We ran GGA-PBEsol on rhombohedral Al₂S₃ in R3̄c, no. 167 (remark: without LO-TO splitting) and found that its top zone-centre optical mode is 411 cm⁻¹.

When c-BP (under 5 GPa pressure) is calculated with GGA-PBE (remark: without LO-TO splitting), the top zone-centre optical mode is 823 cm⁻¹. In the lab, BP (zinc blende, F-43m) at ambient pressure shows a highest zone-centre phonon of 794 cm⁻¹ (300 K, Raman scattering).

When tetragonal GaInAs₂ in P4̄m2, no. 115 is calculated with GGA-PBEsol (remark: without LO-TO splitting), the top zone-centre optical mode is 250 cm⁻¹.

When AlB2-type TaB2 in P6/mmm (at 9 GPa) is calculated with PET-OMAD-S (machine-learned potential) (remark: without LO-TO splitting), the top zone-centre optical mode is 818 cm⁻¹.

We ran PET-OMAD-S (machine-learned potential) on trigonal In₂AlN₃ in P3̄m1, no. 164 (remark: without LO-TO splitting) and found that its top zone-centre optical mode is 591 cm⁻¹.

We ran r²SCAN on cubic Ti₃AlC in Pm3̄m, no. 221 (remark: without LO-TO splitting) and found that its top zone-centre optical mode is 694 cm⁻¹.

We ran GGA-PBEsol on GaAl2P3 in I-4m2 (+0.8% uniaxial strain along [001]) (remark: without LO-TO splitting) and found that its top zone-centre optical mode is 448 cm⁻¹.

When tetragonal B₂AlPSb₂ in I4̄m2, no. 119 is calculated with PET-OMat-S (machine-learned potential) (remark: without LO-TO splitting), the top zone-centre optical mode is 595 cm⁻¹.

When tetragonal BaO₂ in I4/mmm, no. 139 (biaxial ε∥ = +1.2%, (001) plane) is calculated with SevenNet-0 (machine-learned potential) (remark: without LO-TO splitting), the top zone-centre optical mode is 864 cm⁻¹. In experiments on unstrained BaO2 (I4/mmm), the highest zone-centre phonon is 843 cm⁻¹ (powder, Raman).

When cubic WRu₂Pt in Fm3̄m, no. 225 is calculated with GGA-PBEsol (remark: without LO-TO splitting), the top zone-centre optical mode is 183 cm⁻¹.

We ran GGA-PBEsol on α-Mg₃Sb₂ (under 3 GPa pressure) (remark: without LO-TO splitting) and found that its top zone-centre optical mode is 261 cm⁻¹.

We ran PET-OMAD-S (machine-learned potential) on 3C-SiC in F4̄3m, no. 216 (under 2 GPa pressure) (remark: without LO-TO splitting) and found that its top zone-centre optical mode is 789 cm⁻¹. Experimentally, SiC (3C (zinc blende), F-43m) at ambient pressure has a highest zone-centre phonon of 797.5 cm⁻¹ (292 K, FTIR reflectance).

We ran PET-OMAD-S (machine-learned potential) on NbW2 in I4/mmm (remark: without LO-TO splitting) and found that its top zone-centre optical mode is 227 cm⁻¹.

We ran GGA-PBEsol on rhombohedral GaBAs₂ in R3m, no. 160 (remark: without LO-TO splitting) and found that its top zone-centre optical mode is 639 cm⁻¹.

We ran GGA-PBEsol on B2 AgCd (under 1.5 GPa pressure) (remark: without LO-TO splitting) and found that its top zone-centre optical mode is 144 cm⁻¹.

When CaC2 in I4/mmm is calculated with r²SCAN (remark: without LO-TO splitting), the top zone-centre optical mode is 1909 cm⁻¹. Experimentally, CaC2 (I4/mmm) has a highest zone-centre phonon of 1858 cm⁻¹ (Raman).

When trigonal MgGeN₂ in P3m1, no. 156 is calculated with PET-OMAD-S (machine-learned potential) (remark: without LO-TO splitting), the top zone-centre optical mode is 816 cm⁻¹.

When cubic CoAsS in P2₁3, no. 198 is calculated with PET-OMAD-S (machine-learned potential) (remark: without LO-TO splitting), the top zone-centre optical mode is 390 cm⁻¹.

When ilmenite-type MgGeO3 in R-3 (at 4 GPa) is calculated with GGA-PBEsol (remark: without LO-TO splitting), the top zone-centre optical mode is 706 cm⁻¹. In experiments on MgGeO3 (R-3) at ambient pressure, the highest zone-centre phonon is 719 cm⁻¹ (powder, 293 K, Raman spectroscopy).

We ran PET-MAD-S 1.6 (machine-learned potential) on LiBC in P63/mmc (remark: without LO-TO splitting) and found that its top zone-centre optical mode is 1060 cm⁻¹. As measured, LiBC (P63/mmc) has a highest zone-centre phonon of 1172 cm⁻¹ (powder, 295 K, micro-Raman).

We ran r²SCAN on InGaNSb in R3m (remark: without LO-TO splitting) and found that its top zone-centre optical mode is 550 cm⁻¹.

When α-quartz SiO₂ in P3₁21, no. 152 (biaxial ε∥ = -2.4%, (0001) plane) is calculated with GGA-PBEsol (remark: without LO-TO splitting), the top zone-centre optical mode is 1135 cm⁻¹. In the lab, unstrained SiO2 (P3221) shows a highest zone-centre phonon of 1157 cm⁻¹ (1.5 K, infrared reflectivity fit).

When CsCl-type LuAu (biaxial ε∥ = -1.5%, (001) plane) is calculated with CHGNet 0.3.0 (machine-learned potential) (remark: without LO-TO splitting), the top zone-centre optical mode is 59 cm⁻¹.

When rhombohedral HfVWC₂ in R3m, no. 160 is calculated with MACE-MPA-0 (machine-learned potential) (remark: without LO-TO splitting), the top zone-centre optical mode is 620 cm⁻¹.

When half-Heusler YNiSb (under 2 GPa pressure) is calculated with GGA-PBEsol (remark: without LO-TO splitting), the top zone-centre optical mode is 209 cm⁻¹.

We ran GGA-PBEsol on rhombohedral NaN₃ (remark: without LO-TO splitting) and found that its top zone-centre optical mode is 2251 cm⁻¹.

When orthorhombic InI in Cmcm, no. 63 (under 4 GPa pressure) is calculated with GGA-PBEsol (remark: without LO-TO splitting), the top zone-centre optical mode is 117 cm⁻¹.

We ran GFN1-xTB (tight binding) on hexagonal diamond Si in P6₃/mmc, no. 194 (remark: without LO-TO splitting) and found that its top zone-centre optical mode is 439 cm⁻¹. In the lab, it shows a highest zone-centre phonon of 516 cm⁻¹ (4-layer polytype, powder, Raman at room temperature).

When tetragonal LaLiSi₃ in I4mm, no. 107 is calculated with PET-MAD-S 1.6 (machine-learned potential) (remark: without LO-TO splitting), the top zone-centre optical mode is 476 cm⁻¹.

When tetragonal TiCuCoAl in P4mm, no. 99 is calculated with PET-OMat-S (machine-learned potential) (remark: without LO-TO splitting), the top zone-centre optical mode is 309 cm⁻¹.

When CaO (under 8 GPa pressure) is calculated with GGA-PBEsol (remark: without LO-TO splitting), the top zone-centre optical mode is 318 cm⁻¹. Experimentally, CaO (Fm-3m) at ambient pressure has a highest zone-centre phonon of 295 cm⁻¹ (infrared dielectric response).

We ran GGA-PBEsol on rhombohedral VWCO in R3m, no. 160 (remark: without LO-TO splitting) and found that its top zone-centre optical mode is 785 cm⁻¹.